* LuO4V (Cmcm, no. 63): HISS computed widest gap near the Fermi level 5.591 eV, computed gap between filled and empty levels 5.591 eV [experiment: LuO4V (I41/amd): band gap = 3.79 eV (normal-incidence reflectance maximum)]
* Ag2BiK4Sb (Amm2, no. 38), neutral antisite Bi on the Sb sublattice, supercell of 32 atoms: DD-PBE0 computed widest gap near the Fermi level 1.680 eV, computed gap between filled and empty levels 1.680 eV
* Ag3Br6Rb (P1, no. 1), Cl-for-Br substitution (site 2 of 6), doped with 16.7% chlorine: HSE06 computed widest gap near the Fermi level 2.541 eV
* SrLa2ZrO6 (R3), N substituting for O (next to 1 Zr), 16.7% N: r2SCAN computed widest gap near the Fermi level 2.689 eV, computed gap between filled and empty levels 0.946 eV
* InGa6P5As2 (R3m), neutral Ga vacancy (site 3 of 6), 42-atom cell: r²SCANh computed widest gap near the Fermi level 0.871 eV, computed gap between filled and empty levels 0.000 eV
* Ag4BC23F20 (Imm2, no. 44): B3PW91 computed widest gap near the Fermi level 2.335 eV, computed gap between filled and empty levels 1.634 eV, largest spin moment on one atom 0.190 μB
* MgTe3Zn2 (P2_1, no. 4), Ca-for-Mg substitution, sublattice concentration 1/4: DD-r²SCANH computed widest gap near the Fermi level 2.839 eV, computed gap between filled and empty levels 2.839 eV
* anticotunnite Li2O, Fe-for-Li substitution (3-fold site), sublattice concentration 1/16: r2SCAN computed widest gap near the Fermi level 1.465 eV, computed gap between filled and empty levels 1.356 eV [experiment: undoped Li2O (Fm-3m): band gap = 8.0 eV]
* Cu2GeTe4Zn (I-42m, no. 121), Sc-for-Ge substitution, sublattice concentration 1/4: HSE06 computed widest gap near the Fermi level 0.456 eV, computed gap between filled and empty levels 0.000 eV
* Mo2Te6W (P-6m2, no. 187), neutral Te vacancy defect (site 2 of 3), supercell of 36 atoms: HSE06 computed widest gap near the Fermi level 0.524 eV, computed gap between filled and empty levels 0.524 eV
* Br2Cl4PtTl2 (I4/mmm, no. 139): HSE06 computed widest gap near the Fermi level 2.240 eV, computed gap between filled and empty levels 2.240 eV
* CsF6LiZr (P312, no. 149): WC computed widest gap near the Fermi level 6.869 eV, computed gap between filled and empty levels 6.869 eV
* wurtzite InN (P63mc): HSE06 computed widest gap near the Fermi level 0.701 eV, computed gap between filled and empty levels 0.701 eV [experiment: band gap = 0.7 eV (300 K, direct)]
* 3R-MoS2 (R3m, no. 160), Sb-for-S substitution (site 2 of 2), sublattice concentration 1/32: HSE06+D3(BJ) computed widest gap near the Fermi level 1.152 eV, computed gap between filled and empty levels 0.000 eV
* BiCa2O6Ta (R-3, no. 148): DD-r²SCANH computed widest gap near the Fermi level 4.113 eV, computed gap between filled and empty levels 4.113 eV
* AuCl4K (P2_1/c, no. 14), neutral Au vacancy defect (site 2 of 2), supercell of 24 atoms: AM05 computed widest gap near the Fermi level 1.204 eV, computed gap between filled and empty levels 0.081 eV
* trigonal Se (P3_121, no. 152): evGW0@r²SCAN computed widest gap near the Fermi level 1.318 eV, computed gap between filled and empty levels 1.318 eV [experiment: band gap = 1.89 eV (300 K)]
* lithium niobate-type GeO3Zn: HSE06 computed widest gap near the Fermi level 3.686 eV, computed gap between filled and empty levels 3.686 eV
* LaLu3O9Y2 (Cm, no. 8), neutral antisite Lu on the Y sublattice (site 1 of 2), supercell of 30 atoms: HSE06 computed widest gap near the Fermi level 5.281 eV, computed gap between filled and empty levels 5.281 eV
* zinc-blende GaN (F-43m), Bi substituting for Ga, 1 in 27: DD-r²SCANH (remark: doubtful) computed widest gap near the Fermi level 1.508 eV [experiment: undoped GaN (cubic, F-43m): band gap = 3.3 eV]
* C2CuRb (P4_2/mmc, no. 131): HSE06 computed widest gap near the Fermi level 3.087 eV, computed gap between filled and empty levels 3.087 eV
* Ru3Sb2Ti2 (R3m, no. 160), As-for-Sb substitution (11-fold site), sublattice concentration 1/14: r2SCAN computed widest gap near the Fermi level 0.537 eV, computed gap between filled and empty levels 0.537 eV
* InGa7Te2Se6 (P1), neutral Se-on-Te antisite (next to 1 Ga and 2 In), 32-atom cell: HISS computed widest gap near the Fermi level 1.338 eV, computed gap between filled and empty levels 1.338 eV
* CuH2O6Se2 (P2_1/c, no. 14), Ag-for-Cu substitution, sublattice concentration 1/4: r²SCAN+rVV10 (remark: not the ground state; doubtful: the cells may be in different spin or electronic states, so their differences needn't come from the stated change) computed widest gap near the Fermi level 1.877 eV, computed gap between filled and empty levels 0.901 eV